compound & space group & method & result & experiment \\
\hline
HgBaO$_{2}$ & R-3m & PBE & cell volume per atom 24.5 Å³ per atom & HgBaO2 (P6322): volume = 20.59 Å³/atom (diffraction) \\
Li3RuO4 & P4122 & r2SCAN & site magnetic moment (max.) 1.45 Bohr magnetons; saturation magnetisation μ_0M_s 0.00 T; E(lowest non-FM order) − E(FM) -13 meV per magnetic atom & - \\